Calculations on BiSn2Cs6Sb5 [P1] with PET-MAD-S 1.6 (machine-learned potential) yield a shear modulus (Hill average) of 9.34 GPa, a Young's modulus (Hill average) of 23.56 GPa, a highest zone-centre vibration of the computed cell of 159.5 cm⁻¹, an energy of mixing from Cs3SnSb3 and Cs3SnBi3 in the Cm structure of -4.399 meV/atom, a Poisson's ratio (Hill average) of 0.262 and a longitudinal speed of sound in a polycrystal of 2.451 km/s.
Calculations on FeMnYGe2 [I-4m2] with DFT (r2SCAN) yield a computed band gap of 0.00 eV.
With PET-OMAD-S+D3(BJ) (machine-learned potential), we obtain for Al2Sr3As4 [C2/c] an energy of formation of -0.97 eV per atom.
With rev-vdW-DF2, we obtain for ordered W0.5Mo0.5C [Imm2] a density of states within about 0.4 eV of the Fermi level of 0.195 states/eV per atom.
With DFT (LDA), we obtain for a 2D form of CaPS3 [R-3] (4-layer slab) an ionization potential of 6.96 eV.
Calculations on a neutral Ni vacancy (next to 8 Al, 5 Ni and 1 Ru) in RuCo2Ni3Al6 [Pmm2] (24-atom cell) with DFT-PBEsol yield a mean outward shift of the defect site's first shell of neighbours of -0.014 Å and a largest shift of a host atom of 0.100 Å.
With r2SCAN+D3(BJ), we obtain for neutral selenium on the platinum site in sudovikovite (PtSe2) (27 atoms per supercell) a mean outward shift of the defect site's first shell of neighbours of 0.125 Å and a largest shift of a host atom of 0.127 Å.
Calculations on a nitrogen atom occupying an oxygen lattice site (5-fold site) in AlFeLa2O6 [C2/m] (16.7% N-doped) with mBJ yield a net spin moment of the cell of 4 μB and a largest spin moment on one atom of 3.098 μB.
With PET-OMat-S (machine-learned potential), we obtain for a neutral Ba vacancy (3-fold site) in Ba4N2HBr [R-3m] (32-atom cell, from the pure elements) a defect formation energy of 3.39 eV.
With hybrid DFT (HSE06), we obtain for Ni2Fe [Cmcm] a net moment of 1.57 μB per atom. Measurements on Ni2Fe (alloy, Fm-3m) find a saturation moment per atom of 1.444 μB (2 K, SQUID).
With Stillinger-Weber (force field), we obtain for Cd2HgTe3 [Imm2] a volume of 33.9 Å³ per atom.
With rev-vdW-DF2, we obtain for Au substituting for Pd (site 2 of 4) in Pd9Cu2Bi [P4/mmm] (1 in 18) a density of states within about 0.4 eV of the Fermi level of 0.824 states/eV per atom.